Simulation summary

- strontium orthostannate (P42/ncm, #138): MS2 effective mass of electrons 0.38 m₀
- TiTaO4 (I-4m2, #119), +1.6% biaxial strain in the (001) plane: r²SCAN out-of-plane strain ε⊥ for the (001) orientation -2.060 %
- NbZn2Sn (P4/mmm, #123): GGA-PBEsol theoretical band-gap energy 0.00 eV
- Sr2Nb3O8 (C2/m, #12): r²SCAN average volume per atom 14.3 Å3/atom
- Mn2NiAl3 (P4/mmm, #123): MACE-MPA-0 (machine-learned potential) (remark: without LO-TO splitting) highest Γ-point phonon frequency 298 cm-1
- SrYAuS3 (P21/m, #11): GW (G0W0 from r2SCAN) theoretical band-gap energy 1.01 eV
- HfNi4Hg (F-43m): GGA-PBEsol lowest optical-branch frequency at the BZ center (negative for an imaginary mode) 114.0 cm-1
- Ce2AgAuSn2 (P3m1), on the lattice of Ce2AgAuGe2: PBEsol+SOC mean density of states in a window of roughly ±0.2 eV centred on EF 2.725 states/eV per atom, maximum local spin moment 0.663 Bohr magnetons, magnitude of the largest atomic orbital magnetic moment 0.604 Bohr magnetons
- Mn4Co5 (I4/mmm, #139): GGA-PBEsol mean density of states in a window of roughly ±0.2 eV centred on EF 1.380 states/eV per atom, DOS spin polarization near EF 19.88 %, maximum local spin moment 2.297 Bohr magnetons
- NaIF6 (R-3m, #166): GGA-PBEsol (remark: doubtful) harmonic average of the effective mass of holes over crystal directions 3.861 m₀
- CsRbAu6Se4 (Cm, #8): SevenNet-l3i5 (machine-learned potential) bulk modulus B 31 GPa
- hexagonal iron germanide (P6/mmm, #191): GGA-PBEsol unit cell dimension a 4.900 Å, c lattice constant 3.979 Å, theoretical density 7.736 g/cm³, ⟨dNN⟩ 2.443 Å [measured: a = 5.002, c = 4.055 Å]
- C6H3Cl2NO2 (P21/m, #11), at 2 GPa: r2SCAN+D3(BJ) unit cell dimension a 3.593 Å, unit-cell parameter b 13.22 Å, c lattice constant 6.607 Å, theoretical density 2.046 g/cm³, ⟨dNN⟩ 1.267 Å, minimum first-shell distance around O 1.226 Å [measured: C6H3Cl2NO2 (P21/m): a = 3.812, b = 13.645, c = 6.898 Å (single crystal, 100 K, single-crystal X-ray diffraction, on the paper's own axes)]
- BeAg2TiTe4 (Ama2, #40): GGA-PBEsol harmonic average of the effective mass of holes over crystal directions 0.640 m₀
- Ti4N2O5 (I4cm, #108), on the lattice of Zr4N2O5: HSE (remark: without LO-TO splitting) highest Γ-point phonon frequency 803 cm-1
- BaRu2Ga5 (Immm, #71), +1% biaxial strain in the (001) plane, other dimensions held: MACE-MPA-0 (machine-learned potential) elastic strain energy 1.588 meV atom⁻¹, avg. in-plane stress (+ = tension) 1.204 GPa